1. cuprite (Cu$_2$O): PBE electron effective mass 0.92 m_0 [expt.: electron mass 0.96 m_e]
2. ordered In$_{0.5}$Al$_{0.5}$P (P3m1), +3% [1-100] uniaxial strain: LDA electron effective mass 0.39 m_0
3. Al4NPAs2 (R3m): GFN1-xTB (tight binding) bulk elastic modulus 72 GPa
4. NbWS$_3$Te (P3m1): PBE+D3(BJ) electronic DOS in a window of about ±0.2 eV centered on the Fermi energy 0.693 states/eV per atom
5. EuFe2As2 (I4/mmm): PBEsol electronic DOS in a window of about ±0.2 eV centered on the Fermi energy 0.943 states/eV per atom, degree of spin polarisation around E$_F$ 44.82 %, maximum local spin moment 6.658 μB [expt.: ordered moment 6.8 μB (for Eu, in the orthorhombic phase that it takes on cooling)]
6. K$_2$TaNbO$_6$ (R3m), at p = 4 GPa: PBE V/N 12.8 Å^3/atom
7. LaCuOSe (P4/nmm): PBEsol harmonic mean of the directional hole effective masses 0.539 m_0 [expt.: LaCuOSe (P4/nmm): hole mass 1.6 m_e (1.7e+21 carriers per cm³, 298 K, Mg-doped, degenerate p-type, epitaxial film, free-carrier absorption)]
8. A15 V$_3$Al, non-spin-polarized: PBEsol V/N 13.4 Å^3/atom
9. ScPb$_2$TaO$_6$ (Pmm2), Pmm2 configuration, 67% heteroatomic pairs: PBEsol V/N 13.6 Å^3/atom
10. BiSbO$_4$ (Cmmm), +2.4% [001] uniaxial strain: PBE maximum first-shell Sb–neighbour separation r$_{max}$ 2.124 angstrom, avg. transverse strain ε$_T$ -0.736 %
11. RbCaBr3 (Pm-3m): r2SCAN electron effective mass 0.38 m_0
12. ordered In$_{0.125}$Ga$_{0.875}$Sb (P3m1): PW91 (remark: doubtful: it includes the strain energy of another functional's geometry) enthalpy of formation -0.11 eV atom⁻¹
13. FeB (Cmcm): PBEsol V/N 7.8 Å^3/atom [expt.: FeB (Pnma): volume 8.23 Å³/atom (300 K, diffraction)]
14. GeSi$_2$ (C2/c): mBJ harmonic mean of the directional hole effective masses 0.250 m_0
15. NbW$_3$ (Cmmm): SevenNet-0 (machine-learned potential) V/N 16.8 Å^3/atom
16. YLuTa$_2$O$_8$ (C2), (001) in-plane biaxial strain of -2.4%: r2SCAN V/N 11.8 Å^3/atom
17. YNiC$_2$ (Amm2): PBE enthalpy of formation -0.40 eV atom⁻¹
18. Au$_3$TaS$_2$Te$_2$ (Cmm2), (010) in-plane biaxial strain of -0.8%: MACE-MPA-0 (machine-learned potential) V/N 28.2 Å^3/atom
19. hexagonal diamond Sn (P6$_3$/mmc), (11-20) in-plane biaxial strain of -2%: GFN1-xTB (tight binding) lowest zone-centre optic mode frequency (negative when imaginary) 13.00 cm-1
20. In$_2$BAl$_2$As$_5$ (R3m): r2SCAN enthalpy of formation -0.23 eV atom⁻¹
21. PbTaTe$_3$ (P6$_3$/mmc), at p = 3 GPa: SCAN electronic DOS in a window of about ±0.2 eV centered on the Fermi energy 0.527 states/eV per atom
22. ordered GaP$_{0.5}$As$_{0.5}$ (Cm), -1.6% [001] uniaxial strain: GW (G0W0@PBEsol) calculated smallest direct gap 1.555 eV [expt.: GaP0.5As0.5 (alloy, F-43m): smallest direct gap 2.04 eV (polycrystal, 1e+17 carriers per cm³, 300 K, electroreflectance)]
23. ordered HgTe$_{0.5}$S$_{0.5}$ (P-4m2), cell parameters taken from Cd$_2$TeS: BLYP lowest zone-centre optic mode frequency (negative when imaginary) 13.43 cm-1
24. SSi$_3$O$_8$ (C2): PBEsol ⟨d⟩ from the S site to its 4 NNs 1.722 angstrom
25. RbHSO$_4$ (P2$_1$/c): PBEsol ⟨d⟩ from the Rb site to its 12 NNs 3.150 angstrom
26. SrCaRu2O6 (I-42m): r2SCAN+rVV10 (remark: doubtful: it includes the strain energy of another functional's geometry) enthalpy of formation -2.08 eV atom⁻¹
27. WCrSiN (Pmm2): LDA (VWN) magnetic moment per atom 0.00 μB/atom
28. Li$_2$NiTa$_2$O$_7$ (Cmcm): PBE+U enthalpy of formation -2.69 eV atom⁻¹
29. BiSb$_3$Te$_6$, 2D slab, biaxially strained in plane by +1%: RPBE+D3 calculated smallest direct gap 1.000 eV
30. HfSi$_2$C$_3$ (P3m1): LDA calculated smallest direct gap 1.082 eV
31. ordered InTe$_{0.5}$S$_{0.5}$ (Fmmm): r2SCAN cell length a 6.984 angstrom, cell length b 11.75 angstrom, unit-cell parameter c 11.77 angstrom, density 5.356 g/cm³, ⟨d$_{NN}$⟩ 2.829 angstrom, shortest center-to-vertex distance in the Te coordination polyhedron 2.816 angstrom
32. KO$_3$Cl phase II (R3m), cell parameters taken from KO$_3$Br: PBE+D3(BJ) mean electronic dielectric constant ε$_∞$ 2.417, directionally averaged long-wavelength refractive index 1.555, double refraction (n$_e$ − n$_o$) -0.125 [expt.: unstrained KO3Cl (P21/m): size of the birefringence 0.115 (at 589 nm); unstrained KO3Cl (monoclinic, P21/m): refractive index 1.409 (at 589 nm, lower of two listed indices)]